DFT results

Al1 In3 P3 Sb1 [Pm], +2.4% uniaxial strain along [100] / r²SCAN+SOC / calculated band gap: 0.4 eV
Ag1 Mg1 Pt1 Zr1 [F-43m] / LDA / DOS within ~0.2 eV of EF: 0.677 states/eV per atom / Fermi velocity averaged over the Fermi surface: 4.249 10⁵ m/s
Hf3 Sc1 Ti2 [P-62m] / r²SCAN / ρ0 × λ (∥ c): 20.79 10⁻¹⁶ Ω m²
Au2 Zr1 [I4/mmm] / PET-OMAD-S (machine-learned potential) (remark: without LO-TO splitting) / highest-frequency Γ mode without LO–TO splitting: 176 cm^-1
Rh [P63/mmc], -1% biaxial strain in the (0001) plane / vdW-DF2 / cell volume per atom: 15 Å3/atom; vs experimental value: unstrained Rh (Fm-3m): volume 13.75 Å³/atom (diffraction)
In1 P1 S4 Zn1 [Imma] / GGA-PBEsol / conduction-band effective mass: 0.25 m0
HfTaNbC3 [P3m1], -1.2% biaxial strain in the (11-20) plane / GGA-PBEsol / cell volume per atom: 11 Å3/atom
Lu1 O6 Sb1 Sn1 [P312] / GGA-PBEsol / B0: 156 GPa